Computed values

| Crystal | Space group | Case | experimental value | Method | Mean atomic volume [Å^3/atom] |
|---|---|---|---|---|---|
| Co₂Al₂SiGe | Imma | - | - | DFT-r2SCAN | 13.6 |
| SrZrSeO6 | P312 | - | - | OFR2 | 13.9 |
| AlGa3Sb3As | Pm | - | - | DFT-r2SCAN | 27.4 |
| Al₂In₂BiAsSb₂ | Fmm2 | - | - | MACE-MPA-0 (machine-learned potential) | 31.9 |
| NaYO2 | P63/mmc | -2% uniaxial strain along [11-20] | unstrained NaYO2 (C2/c): volume = 13.62 Å³/atom (diffraction) | BLYP | 14.6 |
| Ge₂S₃Te | Pm | - | - | BEEF-vdW | 24.2 |
| AuCuZn | P3m1 | - | - | DFT-PBEsol | 14.0 |
| La2Ni8SiGe | Immm | - | - | DFT-HSE06 | 14.3 |
| In₂GaBP₄ | Pmm2 | - | - | PET-OMAD-S (machine-learned potential) | 20.0 |
| SiGe | P6̄m2 | - | - | vdW-DF-cx | 21.9 |
| ScPd₂Al₃ | P6/mmm | - | - | PET-OMat-S (machine-learned potential) | 16.9 |
| ZrAuCd₄ | P6/mmm | - | - | PET-OMAD-S (machine-learned potential) | 19.7 |